Computed values

| compound | space group | case | method | atomic volume [Å³ per atom] | measured |
|---|---|---|---|---|---|
| ordered Li3OCl0.5Br0.5 | P4/mmm | -2% equibiaxial strain in (001) | DFT (LDA) | 10.9 | - |
| Ag5FCl4 | I4/mmm | - | DFT-PBEsol | 20.4 | - |
| Zr3Nb2O10 | C2/m | ε_[100] = -1.6%, uniaxial | DFT-PBEsol | 10.5 | - |
| Fe5Co4Pd | P4/mmm | -0.5% equibiaxial strain in (001) | PET-OMat-S (machine-learned potential) | 11.9 | - |
| Hf2NiCu | Amm2 | +1% equibiaxial strain in (001) | DFT-PBE | 16.9 | - |
| Sr2ZrTiO6 | P4/mmm | - | SevenNet-0 (machine-learned potential) | 13.6 | - |
| TlTaO4 | Cmc21 | -1.6% equibiaxial strain in (001) | MACE-MPA-0 (machine-learned potential) | 14.2 | - |
| Sr2RuPbO6 | I4/m | - | DFT (LDA) | 13.2 | - |
| ε-CoSi | - | - | DFT-PBE | 10.9 | - |
| rock-salt HfC | Fm-3m | - | DFT-PBEsol | 12.2 | - |
| Ba3ZrTi2O9 | P4mm | +2% equibiaxial strain in (001) | rigid-ion Morse (force field) | 13.9 | - |
| GeSi3O8 | P321 | -2% biaxial strain in the (0001) plane | DFT-PBEsol | 15.8 | - |
| Sr2TiMoO6 | I4/m | - | DFT-PBEsol | 12.1 | - |
| GaAlAsSb | R3m | +0.5% uniaxial strain along [0001] | DFT-PBE | 26.8 | - |
| Ta2O5 | Pmmn | - | SevenNet-0 (machine-learned potential) | 14.2 | Ta2O5 (Pmmm): volume = 12.73 Å³/atom (diffraction) |
| Mo3ReS8 | Imm2 | - | DFT (LDA) | 16.7 | - |